We ran HSE06+D3(BJ) on rhombohedral H1 Nb1 S2 (space group R3m) and found that its theoretical band-gap energy is 2.2 eV.
When hexagonal Fe1 Hf6 Se2 (space group P-62m) is calculated with r2SCAN+rVV10, the theoretical band-gap energy is 0.0 eV.
When monoclinic Co1 S3 V1 (space group P2_1/m) is calculated with WC, the theoretical band-gap energy is 0.0 eV.
We ran PBEsol0 on tetragonal Ba2 O6 Ti1 Zr1 (space group P4mm) (2:2 superlattice) and found that its theoretical band-gap energy is 3.9 eV. Experiment gives Ba2 O6 Ti1 Zr1 (alloy, Pm-3m) a band gap of 3.3 eV (diffuse reflectance).
When orthorhombic Mo1 Ru2 Si2 Ta1 (space group Pmm2) (2:2 superlattice) is calculated with HSE, the theoretical band-gap energy is 0.0 eV.
When monoclinic As2 Mo1 (space group C2/m) is calculated with HSE, the theoretical band-gap energy is 0.0 eV. When it is measured, the band gap is 0 eV (a metal, no gap).
We ran HSE on D022 NbAl3 (space group I4/mmm) and found that its theoretical band-gap energy is 0.0 eV. In the lab, NbAl3 (tI8 (Al3Ti type), I4/mmm) shows a band gap of 0 eV (a metal, no gap).
When triclinic Ag2 Au2 Ge1 O4 Sn1 (space group P-1) (2:2 superlattice) is calculated with HSE, the theoretical band-gap energy is 1.7 eV.
When trigonal Au6 Cu1 In2 Pd1 (space group P3m1) (1:1 superlattice) is calculated with HSE, the theoretical band-gap energy is 0.0 eV.
When tetragonal As1 P1 S2 U2 (space group P4/nmm) (1:1 superlattice) is calculated with HSE, the theoretical band-gap energy is 0.0 eV.
We ran PBEsol+DMFT on L10 VIr (space group P4/mmm) and found that its theoretical band-gap energy is 0.0 eV.
When NbSeS (space group P3m1) (2 + 2 superlattice) is calculated with GFN1-xTB (tight binding), the theoretical band-gap energy is 0.0 eV.
We ran HSE on monoclinic Ba2 C1 I2 N1 P1 (space group Cm) and found that its theoretical band-gap energy is 3.6 eV.
We ran GGA-PBEsol on tetragonal Ru1 Ta2 V1 (space group P4/mmm) and found that its theoretical band-gap energy is 0.0 eV.
When rhombohedral Se2 V1 (space group R3m) is calculated with r2SCAN+D3(BJ), the theoretical band-gap energy is 0.0 eV.
When rhombohedral Pb2 S1 Se1 Sn2 Te2 (space group R3m) (2:2 superlattice) is calculated with HSE, the theoretical band-gap energy is 0.6 eV.
When hexagonal Bi1 N1 Pb3 (space group P6_3/mmc) is calculated with HSE, the theoretical band-gap energy is 0.0 eV.
We ran SG4 on tetragonal Cd1 P2 Pb1 (space group I-42d) and found that its theoretical band-gap energy is 0.0 eV.
When orthorhombic Ir1 Ni1 P2 Ta2 (space group Pmn2_1) (2:2 superlattice) is calculated with HSE, the theoretical band-gap energy is 0.0 eV.
When cubic Bi1 Hg1 Na1 Sr1 (space group F-43m) is calculated with DFT-LDA, the theoretical band-gap energy is 0.3 eV.
When hexagonal Pb1 Zr3 (space group P6_3/mmc) is calculated with GGA-PBEsol, the theoretical band-gap energy is 0.0 eV. Experimentally, Pb1 Zr3 (A15, Pm-3n) has a band gap of 0 eV (a metal, no gap).
We ran HSE on orthorhombic Ag1 Hf2 Hg1 Ni8 (space group Pmn2_1) (2:2 superlattice) and found that its theoretical band-gap energy is 0.0 eV.
We ran MVS on hexagonal Co1 La2 Ni1 (space group P-6m2) (4:4 superlattice) and found that its theoretical band-gap energy is 0.0 eV.
We ran r²SCAN on MnAsTe2 (space group P-3m1) (3 + 3 superlattice) and found that its theoretical band-gap energy is 0.0 eV.
We ran HSE on LaTaO4 (space group Cmc21) and found that its theoretical band-gap energy is 5.0 eV.
We ran HSE on ZnSe (space group Fm-3m) and found that its theoretical band-gap energy is 0.0 eV. As measured, ZnSe (zincblende, F-43m) has a band gap of 2.7 eV (298 K).
When a sheet of GaAlSeS (two layers, parallel, Se over Se) is calculated with HISS, the theoretical band-gap energy is 2.5 eV.
When NbNiPt (space group Pmmm) (1 + 1 superlattice) is calculated with HSE, the theoretical band-gap energy is 0.0 eV.
We ran SOGGA11 on monoclinic Rh1 S1 Sn1 (space group P2_1/c) and found that its theoretical band-gap energy is 0.2 eV.
When HfLi2Ag2Hg (space group Cm) is calculated with HSE, the theoretical band-gap energy is 0.0 eV.
When trigonal ordered Mo0.5W0.5O3 (space group P3) (1:1 superlattice) is calculated with r2SCAN-L, the theoretical band-gap energy is 2.2 eV.
We ran HSE06+D3(BJ) on trigonal Hf1 S2 Se2 V1 (space group P-3m1) (2:2 superlattice) and found that its theoretical band-gap energy is 0.0 eV.